Q: What does DFT-LDA give for ordered W$_{0.5}$Mo$_{0.5}$O$_{3}$ (P4mm, #99) (+2% biaxial strain in the (001) plane)?
A: The energy relative to the unstrained cell is 15.86 meV/atom and the mean in-plane stress, positive in tension is 9.192 GPa.

Task: estimate the PET-OMAD-S+D3(BJ) (machine-learned potential) result for sellaite (MgF$_{2}$).
Answer: volume 10.8 Å³/atom
When it is measured, the volume is 10.73 Å³/atom (diffraction).

Q: What does GGA-PBE give for FeZnTe$_{2}$ (P$\bar{4}$m2, #115) (+3.6% uniaxial strain along [110])?
A: The largest spin moment on one atom is 2.717 μB.

Q: What does r2SCAN meta-GGA give for Ba$_{2}$SrPbHf$_{4}$O$_{12}$ (I4/mmm, #139) (-2.4% uniaxial strain along [100], other dimensions held)?
A: The mean distance to the nearest neighbour is 2.211 Å, the shortest distance from Ba to its first shell of neighbours is 2.856 Å and the longest distance from Ba to its first shell of neighbours is 2.940 Å.

Q: What does vdW-DF2 give for W$_{3}$SnSe$_{5}$Te$_{3}$ (Pm, #6) (-4.5% uniaxial strain along [010], other dimensions held)?
A: The density of states within about 0.4 eV of the Fermi level is 0.269 states/eV per atom.

Q: What does GGA-PBE give for SnS$_{2}$O$_{6}$ (Pa$\bar{3}$, #205)?
A: The volume is 14.8 Å³/atom.

Task: estimate the GGA-PBE result for ordered Sc$_{0.5}$Ga$_{0.5}$N (C2, #5).
Answer: energy of formation -0.89 eV/atom

Q: What does GFN1-xTB (tight binding) give for wurtzite GaN (P63mc)?
A: The bulk modulus is 97 GPa.
In experiments on it, the bulk modulus is 187 GPa (wurtzite, bulk material, high-pressure X-ray diffraction).